Calculated properties

At the HSE06@PBE level, Al2GaInSe6 (space group #146) (+2% strain applied along the [11-20] axis) (remark: doubtful: the step to a band edge, which was taken from another method's bands, may not hold here) shows a calculated smallest direct gap of 1.027 eV.
According to DFT (PBEsol), Ta2O5 (tantala) (space group #65) (remark: doubtful: it includes the strain energy of another functional's geometry) has an energy of formation of -2.84 eV/atom. Experiment gives Ta2O5 (β) a formation enthalpy of -3.029 eV/atom (powder, 298.15 K, combustion bomb calorimetry).
According to r2SCAN meta-GGA, NbSi4W (space group #12) has a density of states within about 0.2 eV of the Fermi level of 0.247 states/eV per atom.
According to rVV10, CrNbS4 (space group #187) (-1% isotropic strain within the (0001) plane) (remark: doubtful) has a volume of 18.0 Å³/atom.
At the HSE03 level, normal spinel magnesium orthostannate (space group #227) shows a calculated smallest direct gap of 3.437 eV.
According to DFT (PBE), Ge3NiY (space group #65) (fixed YNiSi3 cell) (remark: doubtful) has a density of states within about 0.2 eV of the Fermi level of 0.253 states/eV per atom.
At the DFT (PBE) level, HfN4Ti2Zr (space group #10) shows a mean distance from the Zr site to its 6 nearest neighbours of 2.255 Å.
According to optB88-vdW, PbZrO3 (PZO) (space group #221) (P = 20 GPa) has a volume of 13.3 Å³/atom. In the lab, PbZrO3 (Pbam) at ambient pressure shows a volume of 14.27 Å³/atom (100 K, diffraction).
At the DFT-LDA level, Cu2O4Zn (space group #141) shows a lattice constant a of 5.378 Å, a lattice constant c of 10.07 Å, a density of 5.852 g/cm³ and a mean distance to the nearest neighbour of 1.839 Å.
At the vdW-DF2 level, NiSi (space group P63/mmc) (started as wurtzite) shows an energy of formation of 0.05 eV/atom. Experimentally, NiSi (Pnma) has a formation enthalpy of -86.3 kJ/mol.
According to DFT (PBEsol), Co2P2Sr (space group #139) (+1.6% strain applied along the [001] axis) (remark: doubtful) has a uniaxial stress, positive in tension of 0.658 GPa.
At the r2SCAN meta-GGA level, C14 Cr2Ti shows a volume of 13.2 Å³/atom. Measurements on it find a volume of 14.05 Å³/atom (diffraction).
At the DFT (PBE) level, GeHf2O8Sn (space group #71) (-2.4% biaxial strain in (001), no Poisson relaxation) shows a hole mass (harmonic mean over directions) of 1.715 m_e, an energy relative to the unstrained cell of 26.89 meV/atom and a mean in-plane stress, positive in tension of -15.75 GPa.
According to DFT (PBEsol), AuCuO2Tl2 (space group #12) (remark: doubtful) has a mean electronic relative permittivity of 8.568 and a long-wavelength refractive index (mean over directions) of 2.927.
According to SevenNet-l3i5 (machine-learned potential), HfMoN4Zr2 (space group #25) has a lowest optical phonon at the zone centre (negative if imaginary) of 45.56 cm⁻¹.
According to DFT (PBEsol), TaNb4N5 (space group R-3m) (at 4 GPa) has a density of states within about 0.2 eV of the Fermi level of 0.449 states/eV per atom.
At the DFT (PBEsol) level, NaCl-type vanadium monohydride (remark: without LO-TO splitting) shows a top optical phonon of 1047 cm-1.
At the GW (G0W0 from PBE) level, stishovite (silicon dioxide) (space group #136) shows a calculated smallest direct gap of 7.535 eV. When SiO2 (P42/mnm) is measured, the optical gap is 8.75 eV (single crystal, 290 K, optical absorption threshold).
At the rSCAN level, AlLa2O6Sc (space group #123) (remark: doubtful: it includes the strain energy of another functional's geometry) shows an energy of formation of -3.67 eV/atom.
According to HSE06@PBE, NiAs-type magnesium telluride (-2% isotropic strain within the (10-10) plane) has a calculated band gap of 1.41 eV. Measurements on unstrained MgTe (phase not stated) find a band gap of 3.49 eV.
According to GW (G0W0 from PBE), O7Sc2Ti2 (space group #12) (+1.5% strain applied along the [100] axis) has a calculated smallest direct gap of 5.934 eV.
According to r2SCAN meta-GGA, ordered Ta0.75Nb0.25C (space group #47) has a lattice constant a of 3.162 Å, a lattice constant b of 4.474 Å, a lattice constant c of 6.322 Å, a density of 12.70 g/cm³ and a mean distance to the nearest neighbour of 2.225 Å.
According to PW91, BaPbSn2O6 (space group P4/mmm) has a mean electron mass of 0.21 m_e.
According to DFT (PBEsol), Mn9Ni2Pt (space group #123) (remark: not the ground state; doubtful) has a density of states within about 0.4 eV of the Fermi level of 1.411 states/eV per atom, a spin polarisation near the Fermi level of 8.44 % and a largest spin moment on one atom of 0.433 μB.